DFT results

GGA-PBEsol run on Pb3GeSi10 (space group R3m), with the lattice vectors of Sn3GeSi10 finished: density of states within about 0.4 eV of the Fermi energy = 0.158 states/eV per atom
PET-OMAD-S (machine-learned potential) run on TiTaNbRh (space group F-43m) finished: bulk modulus = 182 GPa
HSE06 hybrid DFT run on Sn3SeS (space group Cmcm) finished: V/N = 26.4 Å³/atom
HSE06 hybrid DFT run on Ta2AlC MAX phase (space group P6_3/mmc), under biaxial strain of -3% in the (11-20) plane, other dimensions fixed finished: density of states within about 0.2 eV of the Fermi energy = 0.247 states/eV per atom, E(ε) − E(0) = 42.73 meV/atom, mean in-plane stress σ_∥ (positive = tensile) = -17.09 GPa
HSE06+D3 run on BiSeCl (space group P63mc) finished: V/N = 30.5 Å³/atom
GGA-PBEsol run on zirconium diselenide (space group Pnma) finished: lowest Γ-point phonon frequency excluding acoustic modes (imaginary reported as negative) = 52.58 cm⁻¹
r2SCAN meta-GGA run on RbNaTeI6 (space group P312) (remark: without LO-TO splitting) finished: highest phonon wavenumber at q = 0 (without LO–TO splitting) = 166 cm⁻¹
GGA-PBEsol run on SrHfV2O8 (space group P-3m1) finished: CBM effective mass = 1.18 m0
DFT-LDA run on MnCo2In (space group Fm-3m) finished: density of states within about 0.2 eV of the Fermi energy = 0.689 states/eV per atom, mean carrier speed at the Fermi energy = 1.949 10⁵ m/s, degree of spin polarisation around E_F = 62.03 %, maximum atom-resolved spin moment = 2.701 μ_B
DFT-LDA run on SnPb2SiO8 (space group Cmmm) finished: E_form = -1.72 eV/atom
HSE12 run on CdBi2Te2Se2 (space group C2), with the lattice vectors of CdIn2Te2Se2 finished: calculated direct band gap = 1.402 eV
HSE06 hybrid DFT run on Ba2RuZnO6 (space group Fm-3m), ε_[111] = -1%, uniaxial (remark: not the ground state) finished: V/N = 13.0 Å³/atom
DFT-LDA run on delta-Al3Ni2, ε_[11-20] = -2%, uniaxial finished: density of states within about 0.2 eV of the Fermi energy = 0.258 states/eV per atom, E(ε) − E(0) = 3.788 meV/atom, uniaxial normal stress (compression negative) = -4.656 GPa
PET-OMAD-S (machine-learned potential) run on Li2BaTiO4 (space group I-42m), ε_[001] = +1.5%, uniaxial finished: V/N = 13.1 Å³/atom
PET-OMat-S (machine-learned potential) run on ZrTiNiSi3 (space group Amm2) finished: Hill shear modulus = 61.30 GPa, Hill-averaged Young's modulus = 158.5 GPa, ν_VRH = 0.293, polycrystalline longitudinal elastic wave velocity v_l = 6.375 km/s, transverse wave speed c_T in a polycrystalline solid = 3.449 km/s, Θ_D (elastic) = 463.2 K
r2SCAN meta-GGA run on Cs3RbN6I2 (space group P4) (remark: doubtful) finished: CBM effective mass = 0.70 m0
r2SCAN meta-GGA run on B2NP (space group P-4m2), +2.4% biaxial strain in the (110) plane finished: V/N = 8.9 Å³/atom
GGA-PBEsol run on Zn2Sn2As3Sb (space group C2) finished: E_form = -0.10 eV/atom
HISS run on TlGa3Al2Sb6 (space group P3m1) finished: calculated band gap = 0.48 eV
r2SCAN meta-GGA run on rhombohedral beta-CuCNS finished: V/N = 17.0 Å³/atom [experiment: CuCNS (Pbca): volume 16.53 Å³/atom (diffraction)]
MACE-MPA-0 (machine-learned potential) run on ordered Ta0.5Nb0.5V2 (space group F-43m) finished: V/N = 15.2 Å³/atom
DD-r2SCANH run on yttrium orthoaluminate (space group Pnma), 9 GPa finished: calculated band gap = 8.71 eV
HSE06 hybrid DFT run on SrPt3P (space group I4mm) finished: calculated band gap = 0.00 eV [experiment: SrPt3P (P4/nmm): band gap 0 eV (a metal, no gap)]
GGA-PBEsol run on LaCoCd5 (space group P4/mmm) finished: bulk modulus = 63 GPa